Computed values

MoW₃S₈ (P6̄m2, No. 187) was studied in r2SCAN+rVV10, where its formation energy from the elements equals -0.94 eV per atom.
GeVF5 (C2/c) was studied in r2SCAN+U (remark: the magnetic order is undecided), where its maximum magnetic moment on an individual atom equals 1.52 μ_B, its magnetic polarization J equals 0.24 T and its ferromagnetic stabilization energy relative to the lowest competing magnetic order equals 0.0 meV per magnetic atom.
Within DFT-HSE06, AuYS₂ (P6₃/mmc, No. 194) is found to have a calculated band gap of 2.72 eV.
Ag₂GeTeS₂ (Cc, No. 9) was studied in DFT-r2SCAN, where its bulk elastic modulus equals 49 GPa.
the (110) Cd₅Au₂Ca surface (Immm, No. 71) was studied in DFT-r2SCAN, where its γ_surf equals 0.70 J/m2.
Ni₄P₃O₁₂ (I4̄2d, No. 122) was studied in r2SCAN+U, where its V/N equals 10.2 Å3/atom.
The (311) surface of Heusler Co2FeSn (Fm-3m) was studied in DFT-r2SCAN, where its work function Φ equals 4.20 eV.
Within DFT-HSE06, Ir₂Sr₃O₇ (P2/c, No. 13) is found to have a calculated band gap of 1.34 eV. Experimentally, Ir2Sr3O7 (tetragonal Ruddlesden-Popper n=2, Ccce) has a band gap of 0.13 eV (quoted earlier experiment).
Within DFT-r2SCAN, CrCeGe₃ (P6₃/mmc, No. 194) is found to have a V/N of 19.2 Å3/atom. As measured, CrCeGe3 (P63/mmc) has a volume of 18.74 Å³/atom (295 K, diffraction).
Within r2SCAN+D4, BiGeTe₃ (P3̄1m, No. 162) is found to have a magnetic moment of 0.00 μB/atom.
Within DFT-r2SCAN, the (131̄) Au₄PdMg surface (C2/m, No. 12) is found to have a γ_surf of 0.99 J/m2.
Within r2SCAN+rVV10, PbLiCl₃ (Cmcm, No. 63) is found to have a magnetic moment of 0.00 μB/atom.
Within DFT-r2SCAN, RhFe₃ (P6̄m2, No. 187) is found to have a maximum magnetic moment on an individual atom of 3.05 μ_B, a magnetic polarization J of 0.00 T, an absolute spin polarisation at the Fermi level of 0.00 % and a ferromagnetic stabilization energy relative to the lowest competing magnetic order of -57 meV per magnetic atom. In the lab, Fe0.75Rh0.25 (alloy) shows a saturation moment per atom of 2.39 μB (0 K).
cubic perovskite SnBaO₃ was studied in derived from AFQMC on cohesion (with the RPA's size correction), where its correlation contribution to E_coh equals 2.15 eV per atom.
low-temperature V₃O₅ was studied in r2SCAN+U, where its modulus of elasticity in shear equals 94 GPa and its Young's modulus E equals 245 GPa.
Within DFT-r2SCAN, Zr3Al3C5 (P63/mmc) is found to have a ratio of the DOS at EF to the average DOS on the fuller side of 0.491 and an avg. density of states g(E) (fuller side) of 0.17 per eV per atom.
Within r2SCAN+U+rVV10, the (011) surface of Ba2Ag2O5 (Pna21) is found to have a γ_surf of 0.75 J/m2.
SnPbPt₃Se₂ (R3̄m, No. 166) (spin polarisation off) was studied in r2SCAN+rVV10, where its formation energy from the elements equals -0.31 eV per atom.
MnLiO₂ (Pmmn, No. 59) was studied in r2SCAN+U, where its magnetic moment equals 0.00 μB/atom.
Within DFT-r2SCAN, the (100) chalcopyrite MgGeAs₂ surface is found to have a γ_surf of 0.79 J/m2.
Ca3N2 (Ia-3) was studied in G0W0@r2SCAN, where its lowest direct Eg^QP (G0W0 from r2SCAN) equals 2.24 eV and its r2SCAN-based G0W0 direct–fundamental gap difference equals 0.05 eV. Measurements on it find a band gap of 1.55 eV (α, anti-bixbyite).
Within G0W0@r2SCAN (with r2SCAN's spin-orbit coupling added), MgAl2SnN4 (I-42m) is found to have a calculated lowest direct energy gap at the G0W0 level including spin–orbit interaction of 3.83 eV and a calculated direct QP gap minus fundamental QP gap (G_0W_0, SOC included) of 0.00 eV.
C₁₆H₁₅N₃ (P1̄, No. 2) was studied in r2SCAN+D4, where its formation energy from the elements equals -0.01 eV per atom.
ZrAsTe (Immm, No. 71) was studied in DFT-r2SCAN, where its magnetic moment equals 0.00 μB/atom.
Within DFT-r2SCAN, ZrYN₂ (R3̄m, No. 166) is found to have a density ρ of 6.57 g/cm3, a signed distance to the hull of all other phases (positive above) of -7 meV/atom, a cohesion energy of 6.82 eV per atom and a N(EF) of 0.23 per eV per atom.
CsAsTeO₆ (Imma, No. 74) was studied in DFT-HSE06, where its calculated direct gap Eg^dir equals 2.26 eV.
K2P2S6 (Immm) was studied in DFT-r2SCAN, where its calculated band gap equals 1.99 eV.
Within r2SCAN+U, V₃Li₄OF₁₁ (P1, No. 1) is found to have a density ρ of 3.41 g/cm3 and a signed distance to the hull of all other phases (positive above) of 36 meV/atom.
Y₄CeS₇ (Cm, No. 8) was studied in DFT-r2SCAN, where its modulus of elasticity in shear equals 36.2 GPa and its Young's modulus E equals 94 GPa.
HgAg₂GeSe₄ (I4̄, No. 82) was studied in r2SCAN+rVV10, where its density ρ equals 6.39 g/cm3, its signed distance to the hull of all other phases (positive above) equals 16 meV/atom and its cohesion energy equals 2.97 eV per atom.
BeMgSe₂ (Pna2₁, No. 33) was studied in DFT-HSE06, where its calculated band gap equals 4.12 eV.
Within DFT-r2SCAN, Sr₂CuSe₂O₆Cl₂ (P2₁/c, No. 14) (remark: not an altermagnet) is found to have a transport spin polarization for the optimal current direction of 0.00 %, a maximum altermagnetic splitting ΔE_max of 0.00 eV and an average altermagnetic spin splitting of 0.000 eV.